Calculated properties

Ti8C3N2 (space group C2/m, #12)
functional: PBEsol
volume: 11.8 Å³ per atom

Hf2Pt9Cd (space group P4/mmm, #123)
functional: r²SCAN
volume: 16.1 Å³ per atom

Ni2SbTe (space group P-6m2, #187)
functional: LDA
volume: 16.8 Å³ per atom

Cd3V2O8 (space group Pmc21)
functional: r²SCAN
volume: 14.0 Å³ per atom

Sr4IrZn3 (space group Pmm2)
functional: r²SCAN
volume: 29.5 Å³ per atom

RbSbF5 (space group P1, #1)
functional: r²SCAN+rVV10
volume: 17.1 Å³ per atom

hexagonal PdTe
functional: revTPSS
volume: 21.1 Å³ per atom
measured: volume = 21.17 Å³/atom (diffraction)

Ge3TeS2 (space group P3m1, #156)
functional: vdW-DF3-opt2
volume: 22.6 Å³ per atom

Sc2RuCu (space group P4/mmm, #123)
functional: r²SCAN+rVV10
volume: 16.5 Å³ per atom

NiPt15Si24 (space group P3m1, #156)
functional: r²SCAN
volume: 15.7 Å³ per atom

Cs3BP2 (space group C2/c, #15)
functional: HSE06+D3
volume: 34.5 Å³ per atom
measured: volume = 36.78 Å³/atom (diffraction)

TiNb2C2 (space group Fddd, #70)
functional: r²SCAN
volume: 12.8 Å³ per atom

monoclinic VTe2
functional: r²SCAN+rVV10
volume: 26.1 Å³ per atom

Ta5P6 (space group P63/mcm, #193), no spin
functional: r²SCAN
volume: 16.8 Å³ per atom

Fe2IrGa (space group F-43m, #216)
functional: r²SCAN
volume: 13.0 Å³ per atom

BaZnF4 (space group Cmc21, #36)
functional: r²SCAN+rVV10
volume: 14.5 Å³ per atom
measured: volume = 14.79 Å³/atom (10 K, diffraction)

Y5ZrN6 (space group C2/m, #12)
functional: r²SCAN
volume: 14.1 Å³ per atom

NbTeSe (space group P3m1), no spin
functional: r²SCAN+D4
volume: 24.8 Å³ per atom

TiSnO4 (space group P-421m, #113)
functional: r²SCAN+U
volume: 11.3 Å³ per atom

Rb2CaCl4 (space group I4/mmm, #139)
functional: r²SCAN+rVV10
volume: 32.6 Å³ per atom

Bi7AlGe6O24 (space group R3, #146)
functional: r²SCANh
volume: 15.2 Å³ per atom

Cd4MnSeS4 (space group I-4, #82)
functional: r²SCAN+rVV10
volume: 24.9 Å³ per atom

Li2CaSiO4 (space group I-42m)
functional: r²SCAN
volume: 10.2 Å³ per atom
measured: volume = 10.33 Å³/atom (diffraction)

CaNb2O6 (space group P21/c, #14)
functional: r²SCAN
volume: 12.4 Å³ per atom
measured: CaNb2O6 (Pbcn): volume = 12.41 Å³/atom (diffraction)